First-principles data

Crystal; Symmetry; Case; Functional; Calculated direct band gap [eV]; experiment
cubic H6NaOsSc; F-43m; at the lattice parameters of NaLaOsH6; r2SCAN; 2.413; -
tetragonal BiTaO4 (bismuth orthotantalate); I41/a; -; GW (G₀W₀@HSE06); 5.111; BiTaO4 (P-1): band gap 2.77 eV (powder, UV-visible diffuse reflectance)
trigonal Cu2GaO4Sc; P-3m1; 4 GPa; HSE06; 3.784; -
tetragonal CdMgS4Zn2; P-42m; +2% (001) biaxial strain; DD-r2SCANH; 3.680; -